Simulation summary

- Y2SbSe (space group R-3m): HSE06 formation enthalpy -1.70 eV/atom
- Ti$_{2}$Pd (space group P4/nmm): vdW-DF-cx volume per atom 15.8 Å^3/atom; vs experiment: Ti2Pd (I4/mmm): volume 16.00 Å³/atom (diffraction)
- AgCuZnSiSe$_{4}$ (space group I$\bar{4}$): evGW@r2SCAN calculated direct gap E$_{g}$,dir 1.855 eV
- InGa3Te2Se2 (space group R3m): r2SCAN+D4 conduction-band effective mass 0.12 m0
- Rb$_{2}$Ca$_{2}$SbBi (space group P4mm), -3% uniaxial strain along [100]: LDA volume per atom 37.9 Å^3/atom
- MnCr$_{2}$Se$_{4}$ (space group P$\bar{1}$): HISS (remark: doubtful) calculated bandgap 1.81 eV
- Nb2Tl (space group I4/mmm): r²SCAN (remark: without LO-TO splitting) maximum zone-center phonon frequency (no LO-TO splitting) 197 cm-1
- 4H hexagonal Ag, -2% biaxial strain in the (0001) plane: GFN1-xTB (tight binding) lowest ω$_{opt}$(Γ) (< 0 if imaginary) 39.76 cm-1
- RbGeP (space group R3m): LDA bulk elastic modulus 41 GPa
- Mg2VTaN4 (space group P2/m): r²SCAN electronic density of states near the Fermi level (within about 0.2 eV) 0.249 states/eV per atom, degree of spin polarisation around E$_{F}$ 71.56 %, largest local spin magnetic moment μ$_{spin}$ 1.448 Bohr magnetons
- SrEuCu$_{2}$As$_{2}$ (space group P$\bar{3}$m1): GGA-PBEsol calculated bandgap 0.00 eV
- ordered W$_{0.75}$Mo$_{0.25}$ (space group R$\bar{3}$m): GGA-PBEsol electronic density of states near the Fermi level (within about 0.4 eV) 0.526 states/eV per atom, highest Γ-point phonon frequency of the simulation cell 232.2 cm-1
- ordered Hf$_{0.5}$Ti$_{0.5}$N (space group I4$_{1}$/amd): SevenNet-0 (machine-learned potential) bulk elastic modulus 292 GPa
- BeZnSe$_{2}$ (space group Pmc2$_{1}$): GGA-PBEsol static relative permittivity 9.0
- SrCaAg$_{2}$P$_{2}$ (space group P$\bar{3}$m1): PET-OMAD-S (machine-learned potential) formation enthalpy -0.79 eV/atom
- Mn2FeAl3 (space group P4/mmm): GGA-PBEsol magnetization M 0.69 μB/atom
- Ni$_{6}$Zn$_{2}$C (space group Fm$\bar{3}$m): r²SCAN total EPC strength λ 0.069, electron mean free path at 300 K 30.68 nm
- WNb$_{2}$Al$_{9}$ (space group Fmmm): PET-MAD-S 1.6 (machine-learned potential) formation enthalpy -0.40 eV/atom
- HfGe$_{2}$ (space group Cmcm), -4.5% biaxial strain in the (010) plane: vdW-DF3-opt1 volume per atom 16.6 Å^3/atom; vs experiment: unstrained HfGe2 (Cmcm): volume 18.03 Å³/atom (diffraction)
- Ca2MgNAs (space group P4/mmm): MS1 formation enthalpy -0.99 eV/atom
- Ba2Ag (space group R-3m): r²SCAN volume per atom 52.2 Å^3/atom
- RhCu5 (space group Cmmm), +1.8% shear strain between [100] and [001]: r2SCAN+SOC electronic density of states near the Fermi level (within about 0.2 eV) 0.438 states/eV per atom, E$_{strain}$ 1.073 meV/atom, shear stress 1.580 GPa
- Ni$_{5}$Cu (space group P4/mmm), on the lattice of Ni5Ag: BLYP electronic density of states near the Fermi level (within about 0.2 eV) 1.708 states/eV per atom, degree of spin polarisation around E$_{F}$ -76.76 %, largest local spin magnetic moment μ$_{spin}$ 0.685 Bohr magnetons
- MgCdZn$_{2}$O$_{4}$ (space group P$\bar{4}$2m): r²SCAN conduction-band effective mass 0.22 m0
- Rb2TiCl2Br4 (space group C2/m): LDA calculated direct gap E$_{g}$,dir 1.533 eV
- InSnI$_{2}$Br (space group Cm): GGA-PBEsol bulk elastic modulus 12 GPa
- HfNiCuAl (space group Imm2): HSE06 calculated bandgap 0.00 eV
- HfTiSe$_{2}$Te$_{2}$ (space group P3m1), +1% biaxial strain in the (0001) plane: r2SCAN-L electronic density of states near the Fermi level (within about 0.2 eV) 0.276 states/eV per atom
- BiSbSeTe$_{2}$ (space group P2/m), +0.75% uniaxial strain along [010]: r2SCAN+D3(BJ) (remark: without LO-TO splitting) maximum zone-center phonon frequency (no LO-TO splitting) 171 cm-1
- NbCu$_{5}$ (space group Cmmm): GGA-PBEsol lowest ω$_{opt}$(Γ) (< 0 if imaginary) -46.34 cm-1
- CsRbAsBr$_{5}$ (space group Imm2): r²SCAN formation enthalpy -1.40 eV/atom
- ordered Ba$_{5}$Mg$_{0.5}$Cd$_{0.5}$ (space group I4/mmm): GGA-PBEsol calculated density 4.071 g/cm3, mean nearest-neighbour (NN) spacing 3.952 Å, lattice constant a 6.062 Å, lattice constant c 33.53 Å, avg. 1NN shell distance (Ba site) 4.253 Å